Computed values

Task: estimate the DFT-PBEsol result for hexagonal Rb₃Sb (-3% strain applied along the [11̄00] axis) (remark: without LO-TO splitting).
Answer: highest-frequency Γ mode without LO–TO splitting 99 cm-1

Task: estimate the optB88-vdW result for C15 Co₂Ti (Fd3̄m, cubic) (-3% strain applied along the [001] axis).
Answer: calculated band gap 0.00 eV

Experimentally, unstrained GaP (F-43m) has an electronic permittivity of 9.1 (300 K).
Task: estimate the DFT-PBE result for wurtzite GaP (P6₃mc, hexagonal) ((0001)-plane biaxial strain: -1.5%).
Answer: frequency of the lowest Γ-point optical mode (negative values denote imaginary frequencies) 75.77 cm-1 and relative permittivity εr (electronic contribution, averaged over directions) 10.21

Task: estimate the DFT-PBE result for Cu₃AuOS (R3m, rhombohedral) (remark: doubtful).
Answer: static εr 9.4

Q: What does PET-OMat-S (machine-learned potential) give for Ga₄Ag₃Ba (P4/mmm, tetragonal)?
A: The frequency of the lowest Γ-point optical mode (negative values denote imaginary frequencies) is 30.73 cm-1.

Task: estimate the DFT (LDA) result for SnSiO₄ (Cmmm, orthorhombic).
Answer: formation enthalpy -2.50 eV per atom

Q: What does PET-OMAD-S (machine-learned potential) give for Sc7YN8 (Cmmm)?
A: The G_VRH is 156.3 GPa and the Young's modulus E in the Hill approximation is 370.2 GPa.

Task: estimate the DFT-PBE result for KScO2 (R-3m) (-0.8% biaxial strain in the (0001) plane).
Answer: frequency of the lowest Γ-point optical mode (negative values denote imaginary frequencies) 120.9 cm-1

Experimentally, MnPd (Pm-3m) has a volume of 15.63 Å³/atom (diffraction).
Q: What does optB86b-vdW give for MnPd (Pm-3m) (remark: not the ground state)?
A: The volume is 14.8 Å^3/atom.

Experiment gives WS2 (P63/mmc) a band gap of 1.4 eV (indirect, bulk).
Q: What does WC give for 2H-WS₂?
A: The calculated band gap is 0.95 eV.

Q: What does PET-MAD-S 1.6 (machine-learned potential) give for Ni₂SrAs₂ (I4/mmm, tetragonal)?
A: The volume is 18.1 Å^3/atom.

Task: estimate the DFT-PBE result for PbMg₅ (R32, rhombohedral) (constrained to the Mg₅Au lattice).
Answer: electronic density of states near the Fermi level (within about 0.2 eV) 0.403 states/eV per atom

Q: What does GFN1-xTB (tight binding) give for SnSi₄C₅ (R3m, rhombohedral) ((101̄0)-plane biaxial strain: -1.5%)?
A: The harmonic mean of the directional hole effective masses is 1.195 m_0, the ΔE vs. the undeformed cell is 7.243 meV per atom and the average in-plane normal stress (+ tensile, − compressive) is -6.776 GPa.

Task: estimate the PET-OMat-S (machine-learned potential) result for ScNi2 (Fd-3m) (+5.4% shear strain between [110] and [001]).
Answer: ΔE vs. the undeformed cell 9.773 meV per atom and shear component of the stress tensor 4.218 GPa

Task: estimate the DFT (r2SCAN) result for AlFeSrO₄ (C2, monoclinic).
Answer: total magnetic moment per atom 0.00 Bohr magnetons per atom

Task: estimate the DFT-PBEsol result for AlIn₂AsSb₂ (F222, orthorhombic) ((001)-plane biaxial strain: -3%).
Answer: length of lattice vector a 2.986 Å, unit-cell parameter b 7.612 Å, c-axis lattice parameter 24.40 Å, crystallographic density Dx 6.887 g/cm³, average nearest-neighbor distance 2.791 Å and smallest first-neighbour distance of aluminum 2.769 Å

Task: estimate the DFT-PBE result for AlGa₃S₆ (Cm, monoclinic) (remark: doubtful).
Answer: harmonic mean of the directional hole effective masses 0.886 m_0

Task: estimate the DFT-PBE result for Al₃As₂Sb (P3m1, trigonal) (remark: doubtful).
Answer: volume 25.7 Å^3/atom

In experiments on GeSSe (β), the density is 3.6 g/cm³ (after shock compression).
Q: What does PBE+D3(BJ) give for GeSSe (P3m1, trigonal)?
A: The crystallographic density Dx is 4.892 g/cm³, the average nearest-neighbor distance is 2.480 Å, the length of lattice vector a is 3.508 Å, the c-axis lattice parameter is 5.849 Å and the average distance from the Ge site to its 6 nearest neighbors is 2.495 Å.

Q: What does DFT-PBE give for Cr3NiB6 (Amm2)?
A: The formation enthalpy is -0.37 eV per atom.

Q: What does hybrid DFT (HSE06) give for BaCu2PAs (P4mm)?
A: The calculated band gap is 0.00 eV.

Experiment gives TiCaO3 (Pnma) a volume of 11.17 Å³/atom (298 K, diffraction).
Task: estimate the DFT-PBE result for orthorhombic TiCaO₃ (Pnma, orthorhombic).
Answer: volume 11.4 Å^3/atom

Task: estimate the DFT (LDA) result for Ge2As2Te5 (P-3m1) (P-3m1 order with 0% unlike pairs) (remark: doubtful: it includes the strain energy of another functional's geometry).
Answer: formation enthalpy -0.02 eV per atom

Q: What does DFT (LDA) give for KCdSb (P4/nmm) (-3% biaxial strain in the (001) plane) (remark: doubtful: the gap is so narrow that the bands may be crossed or inverted)?
A: The calculated smallest direct gap is 0.085 eV.